Calculated properties

Cd₆ZnTe₇ (space group R3m) was studied in HSE06, where its calculated smallest direct gap equals 1.507 eV.
CdSnSTe (space group R3m) (on the lattice of PbSnSTe) was studied in HSE06, where its calculated smallest direct gap equals 0.675 eV.
Within HSE06, Zn7S5SeTe (space group R3m) is found to have a calculated smallest direct gap of 1.208 eV.
Mg6S5Se (space group R3m) was studied in HSE06, where its calculated smallest direct gap equals 3.856 eV.
Within HSE06, epsilon-FeSi (-4.5% biaxial strain in the (110) plane) is found to have a calculated smallest direct gap of 1.421 eV, a median energy of the optical transitions of 4.805 eV, an energy relative to the unstrained cell of 87.46 meV/atom and a mean in-plane stress, positive in tension of -31.79 GPa. As measured, unstrained FeSi (P213) has a smallest direct gap of 0.08 eV (single crystal, 4.2 K, infrared reflectivity and THz spectroscopy).
Sr3Ti2O7 (space group I4/mmm) (on the lattice of Sr3Ge2O7) was studied in PBEsol, where its calculated smallest direct gap equals 2.202 eV.
CaZnAs (space group C2/m) was studied in HISS, where its calculated smallest direct gap equals 1.367 eV and its hole mass (harmonic mean over directions) equals 0.524 m_e.
MoCo₂NiSi₅ (space group Cm) was studied in HSE06 (remark: doubtful), where its calculated smallest direct gap equals 0.922 eV.
C₇H₃F₂As (space group P2₁/m) was studied in r2SCAN+D3(BJ), where its calculated smallest direct gap equals 2.687 eV.
Within r2SCAN, BaSr₂MgSb₂O (space group I4mm) is found to have a calculated smallest direct gap of 1.314 eV.
Within DD-r2SCANH, AgH₂OCl (space group Pmma) (+2% biaxial strain in the (001) plane, other dimensions held) is found to have a calculated smallest direct gap of 4.322 eV and a median energy of the optical transitions of 11.90 eV.
Within rVV10, Pb₄H₆Cl₁₀Si₄ (space group P1̄) is found to have a calculated smallest direct gap of 1.919 eV.
Cd₂HgS₂Se (space group Imm2) was studied in vdW-DF, where its calculated smallest direct gap equals 0.257 eV.
Mg₅Hg₂Se₇ (space group R3m) was studied in TASK, where its calculated smallest direct gap equals 1.548 eV.
C₄H₄I₂ZnN₂ (space group Imma) (at 6 GPa) was studied in rVV10, where its calculated smallest direct gap equals 1.031 eV.
Ca₂NiN₂ (space group C2/m) (+1% uniaxial strain along [010]) was studied in HSE06 (remark: doubtful), where its calculated smallest direct gap equals 0.675 eV.